According to r²SCAN, tetragonal ZnRu3Si2 (P4/mmm, no. 123) (3 GPa) has an a-axis length of 2.907 Å, a unit-cell parameter c of 8.935 Å, a theoretical density of 9.345 g/cm³, a mean NN distance of 2.490 Å, a smallest first-neighbour distance of zinc of 2.634 Å and a d_max from Zn to its first coordination shell of 2.961 Å.

At the r²SCAN+rVV10 level, orthorhombic SnHgS (Cmcm, no. 63) shows an a-axis length of 3.745 Å, a unit-cell edge length b of 14.47 Å, a unit-cell parameter c of 5.859 Å, a theoretical density of 7.353 g/cm³, a mean NN distance of 2.703 Å and a smallest first-neighbour distance of mercury of 2.929 Å.

At the r²SCAN level, rhombohedral NiCo2Fe5 (R3m, no. 160) (+3.6% equibiaxial strain in (0001)) shows an a-axis length of 4.158 Å, a unit-cell parameter c of 19.39 Å, a theoretical density of 7.822 g/cm³, a mean NN distance of 2.401 Å, a smallest first-neighbour distance of nickel of 2.420 Å and a d_max from Ni to its first coordination shell of 2.538 Å.

At the r²SCAN level, tetragonal GaPtTi4 (I422, no. 97) (+0.8% equibiaxial strain in (110)) shows an a-axis length of 6.244 Å, a unit-cell parameter c of 5.149 Å, a theoretical density of 7.551 g/cm³, a mean NN distance of 2.654 Å, a smallest first-neighbour distance of titanium of 2.684 Å and a d_max from Ti to its first coordination shell of 2.710 Å.

At the r²SCAN level, CdAl4Sb4Se (R3m) shows an a-axis length of 4.367 Å, a unit-cell parameter c of 53.37 Å, a theoretical density of 4.443 g/cm³ and a mean NN distance of 2.625 Å.

According to r²SCAN+D3(BJ), monoclinic elemental nitrogen (P21, no. 4) (4 GPa) has an a-axis length of 3.110 Å, a unit-cell edge length b of 5.949 Å, a unit-cell parameter c of 3.448 Å, a theoretical density of 1.637 g/cm³, a smallest first-neighbour distance of nitrogen of 1.105 Å and a d_max from N to its first coordination shell of 1.105 Å. Experimentally, N2 (solid) at ambient pressure has a density of 1026 kg/m³, or 1.026 g/cm³ (21 K).

At the r²SCAN level, orthorhombic GaIn3P4 (Amm2, no. 38) (+0.75% equibiaxial strain in (001)) shows an a-axis length of 4.125 Å, a unit-cell edge length b of 8.255 Å, a unit-cell parameter c of 11.51 Å, a theoretical density of 4.561 g/cm³, a mean NN distance of 2.467 Å and a smallest first-neighbour distance of phosphorus of 2.403 Å.

At the r²SCAN level, Cs2SnCl4I2 (I4/mmm) shows an a-axis length of 8.017 Å, a unit-cell parameter c of 10.28 Å, a theoretical density of 3.922 g/cm³ and a mean NN distance of 2.859 Å.

According to r²SCAN, monoclinic PtPd4Se (C2/m, no. 12) has an a-axis length of 9.215 Å, a unit-cell edge length b of 4.381 Å, a unit-cell parameter c of 5.437 Å, a theoretical density of 12.58 g/cm³, a mean NN distance of 2.563 Å and a β (conventional cell) of 122.7 °.

According to r²SCAN, tetragonal Pt5Rh (P4/mmm, no. 123) (+3% equibiaxial strain in (001)) has an a-axis length of 2.851 Å, a unit-cell parameter c of 11.32 Å, a theoretical density of 19.45 g/cm³, a mean NN distance of 2.750 Å, a smallest first-neighbour distance of platinum of 2.718 Å and a d_max from Pt to its first coordination shell of 2.851 Å.

At the r²SCAN+D3(BJ) level, triclinic C4H12Br6O4Ta2 (P-1, no. 2) (1.5 GPa) shows an a-axis length of 6.231 Å, a unit-cell edge length b of 7.025 Å, a unit-cell parameter c of 9.030 Å, a theoretical density of 4.282 g/cm³, a mean NN distance of 1.491 Å and a smallest first-neighbour distance of oxygen of 1.403 Å. Experimentally, C4H12Br6O4Ta2 (P-1) has a = 6.51, b = 7.174, c = 9.206 Å (100 K, X-ray diffraction, on the paper's own axes).

At the GGA-PBEsol level, TiCoGe (P-62m) (+0.8% uniaxial strain along [0001]) shows an a-axis length of 6.070 Å, a unit-cell parameter c of 3.750 Å, a theoretical density of 7.470 g/cm³, a mean NN distance of 2.438 Å, a smallest first-neighbour distance of cobalt of 2.354 Å and a d_max from Co to its first coordination shell of 2.957 Å. Experiment gives unstrained TiCoGe (Fe2P type, hexagonal, P-62m) a = 6.222, c = 3.727 Å (X-ray diffraction).